First-principles data

TlSe-type InGaTe2, gallium-site cadmium, 1/8 substitution by DFT-LDA (remark: doubtful: it includes the strain energy of another functional's geometry) -> substitution energy 0.04 eV
CdAs2 [#98], arsenic-site aluminum, 1/16 substitution by AK13 -> computed widest gap near the Fermi level 0.309 eV, computed gap between filled and empty levels 0.000 eV; vs observed: undoped CdAs2 (I4122): band gap = 1.0 eV (approximate value, crystalline)
Cu2MnSiS4 [#121] by r2SCAN meta-GGA -> hole mass (harmonic mean over directions) 0.589 m_e, shear modulus (Hill average) 31.12 GPa, Young's modulus (Hill average) 83.01 GPa, elastic constant C11 111.9 GPa, elastic constant C12 75.48 GPa, elastic constant C13 67.65 GPa
BeHg3Te4 [#215], mercury-site aluminum, 1/12 substitution by r2SCAN meta-GGA -> lattice constant a 6.337 Å, mean distance from the doped site to its 4 nearest neighbours 2.670 Å, change in volume per atom -0.068 %
Hf4NiSn [P4/mcc], (101) surface, 6.3 Å film by r²SCAN+rVV10 -> work function 3.90 eV
CaMg8Rh4 [#139], rhodium-site palladium, dopant: Pd, 6.25% by r2SCAN meta-GGA (remark: doubtful: the average over energy may be far from the value at the Fermi level itself, and can even change the other way) -> density of states within about 0.4 eV of the Fermi level 0.464 states/eV per atom
Pd4Ni5 [#139] by HSE06 hybrid DFT -> net moment 0.58 μB/atom
V2ZnN [#166], (11-20) face, film thickness 4.3 Å by optB88-vdW -> work function 3.66 eV
MgPd5Zn2 [I4/mmm] by r2SCAN meta-GGA -> density of states within about 0.4 eV of the Fermi level 0.237 states/eV per atom
Ta2NbMo3 [P4/mmm], (110) surface, 6.8 Å film by r2SCAN meta-GGA -> surface energy 2.94 J/m2
D019 Ti3In, indium-site yttrium, 1/6 substitution by GGA-PBEsol -> substitution energy 2.07 eV
ScFe6Ge6 [P6/mmm], (10-11) surface, 3.8 Å film by GGA-PBEsol (remark: not the ground state) -> surface energy 1.65 J/m2
MnCo2Pb [Fm-3m] by GGA-PBEsol -> volume 13.5 Å³/atom
CdP2 [#33] by HSE06 hybrid DFT -> computed widest gap near the Fermi level 2.128 eV, computed gap between filled and empty levels 2.128 eV; vs observed: CdP2 (P43212): band gap = 2.02 eV (single crystal, 293 K)
TaMoS2Se2 [#26], isolated sheet, 4 monolayers by r²SCAN+D3(BJ) -> density of states within about 0.2 eV of the Fermi level 0.462 states/eV per atom
YNi4P2 [#136], (001) face, film thickness 7.1 Å by r2SCAN meta-GGA -> density of states within about 0.2 eV of the Fermi level 0.895 states/eV per atom